BeSeO in P213 by r2SCAN meta-GGA -> directional harmonic mean hole mass ⟨1/mh*⟩⁻¹ 0.794 m_0
Mn2SiW in Fm-3m, (110)-oriented surface, 8.1 Å slab by HSE06 hybrid DFT -> density of states N(E) averaged over approximately EF ± 0.2 eV 0.242 states/eV per atom, electron spin polarization in an energy window around EF 2.79 %, highest spin magnetic moment among all atomic sites 3.233 Bohr magnetons
GaIn6Sn2 in C2/m, (001)-oriented surface, 10.1 Å slab by DFT (PBEsol) -> work function Φ 3.8 eV
Al2InN3 in Imm2, (010)-oriented surface, 14.6 Å slab by PET-OMat-S (machine-learned potential) -> specific surface energy 2.1 J/m2
MoNi2Si3 in R3m by HSE06 hybrid DFT -> density of states N(E) averaged over approximately EF ± 0.4 eV 0.322 states/eV per atom
CdS2Sn in P63mc by mBEEF (remark: doubtful: it includes the strain energy of another functional's geometry) -> heat of formation -0.5 eV per atom
NbPt2Se3Te3 in Cm by HSE06 hybrid DFT -> calculated VBM–CBM gap 0.0 eV
Al7As2InP6 in Cm, neutral As antisite on the Al site (site 4 of 7), pure-element reservoirs, 32-atom supercell by vdW-DF-C09 (remark: doubtful: it includes the strain energy of another functional's geometry) -> formation enthalpy 2.6 eV
Al6Ga4P5Sb5 in Cm by DFT (PBEsol) -> arithmetic mean of the Voigt and Reuss shear moduli 34.42 GPa, VRH-averaged elastic modulus E 87.66 GPa, ν (Hill average) 0.273, Vickers hardness HV from an empirical formula 5.198 GPa
α-Fe2O3 in R-3c, (11-20) surface, 9.4 Å film by DFT (PBEsol) (remark: doubtful) -> work function Φ 5.5 eV; vs experimental value: Fe2O3 (R-3c): work function = 5.4 eV
Ca2Ir3Nb4Pt in Amm2 by PET-OMAD-S (machine-learned potential) -> atomic volume 20 Å3/atom
SbBO3, Ti substituting for Sb in a sheet, 1 in 6 by r2SCAN meta-GGA (remark: doubtful) -> CBM depth below vacuum 2.6 eV
BiPd6Zr in P4/mmm by HSE06 hybrid DFT -> density of states N(E) averaged over approximately EF ± 0.4 eV 0.325 states/eV per atom
Ir3Ru in R-3m, (11-20)-oriented surface, 8.1 Å slab by optB86b-vdW -> work function Φ 5.0 eV
HfS in I41md, (110)-oriented surface, 11.9 Å slab by r2SCAN meta-GGA -> CBM depth below vacuum 2.8 eV
Ti2N in P-31m by DFT (PBEsol) -> density of states N(E) averaged over approximately EF ± 0.2 eV 0.832 states/eV per atom
AuCu3Sn4Sr2 in P-4m2 by HSE06 hybrid DFT -> density of states N(E) averaged over approximately EF ± 0.4 eV 0.363 states/eV per atom
Ti4Co7Ge3Si3 in R3m, Au substituting for Co (12-fold site), 1 in 14 by r2SCAN+rVV10 -> density of states N(E) averaged over approximately EF ± 0.4 eV 0.803 states/eV per atom
GeS2Se6Sn3 in P3m1, neutral Ge antisite on the S site (site 1 of 2), simulation box of 36 atoms by r2SCAN+D3(BJ) -> calculated occupied-unoccupied gap 0.000 eV
η-carbide-type Cu2OTi4, Ge substitutional on Cu, 1-in-8 replacement by DFT-LDA (remark: doubtful: it includes the strain energy of another functional's geometry) -> substitution energy E_sub -1.2 eV
ordered Ga0.5Al0.5As in P-3m1, (11-20)-oriented surface, 9.4 Å slab by SCAN+rVV10 (remark: doubtful: it includes the strain energy of another functional's geometry) -> specific surface energy 0.7 J/m2
Rh3CoRu4 in P2/m by SevenNet-0 (machine-learned potential) -> polycrystalline shear wave velocity 2.032 km s⁻¹, θD from the mean sound velocity 286.7 K
Ge2La3Pt2 in Immm by SG4 -> density of states N(E) averaged over approximately EF ± 0.4 eV 0.848 states/eV per atom
β-NOTa in P21/c by HSE06 hybrid DFT -> atomic volume 11 Å3/atom; vs experimental value: volume = 10.66 Å³/atom (diffraction)